Computed values

| Formula | Symmetry | Case | Functional | Atomic volume [Å^3/atom] | measured |
|---|---|---|---|---|---|
| Cs2LiInI6 | P4/mmm | at 0.5 GPa | CHGNet 0.3.0 (machine-learned potential) | 43.2 | - |
| YScN2 | P4/mmm | +2% uniaxial strain along [110] | GGA-PBEsol | 13.0 | - |
| Ta2CrN3 | P-6m2 | at 4 GPa | DFT-LDA | 9.6 | - |
| In3GaPAs3 | Pmm2 | +0.75% uniaxial strain along [100] | GGA-PBEsol | 26.2 | - |
| RuCo2NiSi8 | Cmmm | at 7.5 GPa | GFN1-xTB (tight binding) | 14.0 | - |
| Hf2TiC3 | P-3m1 | - | GGA-PBE | 11.8 | - |
| AgMn6VO12 | R-3 | - | PBE+U | 10.6 | - |
| PbHgTe2 | P3m1 | - | PET-MAD-S 1.6 (machine-learned potential) | 41.3 | - |
| SnSi | F-43m | -4.5% biaxial strain in the (111) plane | PBE+D3 | 26.0 | - |
| RbTlTe2 | P63/mmc | - | PET-OMat-S (machine-learned potential) | 39.1 | - |
| LuAlO3 | Cm | - | GGA-PBE | 11.3 | - |
| ZrSi3C2Ge2 | R3m | - | PET-OMat-S (machine-learned potential) | 15.2 | - |
| Pb2CdH6 | I4/mmm | - | PET-OMAD-S (machine-learned potential) | 12.2 | - |
| RuIr3O8 | R-3 | -0.8% biaxial strain in the (0001) plane | AM05 | 9.5 | - |
| cubic SrRuO3 | - | - | GGA-PBEsol | 12.0 | SrRuO3 (Pnma): volume = 12.08 Å³/atom (diffraction) |
| Bi2Te3 | R-3m | -1.2% biaxial strain in the (0001) plane | PBE+D3 | 34.2 | unstrained Bi2Te3 (R-3m): volume = 33.87 Å³/atom (diffraction) |
| In3GaNAs3 | Pmm2 | - | WC | 23.5 | - |
| 2H-WSSe | P63mc | - | optB88-vdW | 19.9 | - |
| RbKPtI6 | F-43m | +0.75% uniaxial strain along [111] | MACE-MPA-0 (machine-learned potential) | 42.4 | - |
| K5CuSe3 | P-62m | +1.5% biaxial strain in the (0001) plane | GGA-PBEsol | 35.8 | - |
| spinel MgIn2O4 | - | - | GGA-PBEsol | 12.8 | - |
| cubic AlSb | - | -1% uniaxial strain along [111] | PET-MAD-S 1.6 (machine-learned potential) | 29.4 | unstrained AlSb (F-43m): volume = 28.86 Å³/atom (diffraction) |
| B4N3P | Cm | - | GFN1-xTB (tight binding) | 7.4 | - |
| TaNb3C4 | P-6m2 | - | GGA-PBE | 13.2 | - |
| Pb2SSe | P4/mmm | +2% uniaxial strain along [001] | GGA-PBEsol | 27.5 | - |
| purple plague (AuAl2) | Fm-3m | at 12 GPa | GGA-PBEsol | 16.5 | AuAl2 (Fm-3m) at ambient pressure: volume = 18.00 Å³/atom (diffraction) |
| MnFe4 | I4/mmm | -1% biaxial strain in the (001) plane | CHGNet 0.3.0 (machine-learned potential) | 10.7 | - |
| CoNi3Si4 | Pm | - | GGA-PBEsol | 11.7 | - |
| YInGa2O6 | P-3m1 | - | GGA-PBE | 12.5 | - |
| AgCuPdAl | F-43m | - | LAK | 15.2 | - |
| ZrTi2N3 | C2/m | +2.4% biaxial strain in the (010) plane | GGA-PBEsol | 10.5 | - |
| TaNbC | P-3m1 | - | SCAN | 13.9 | - |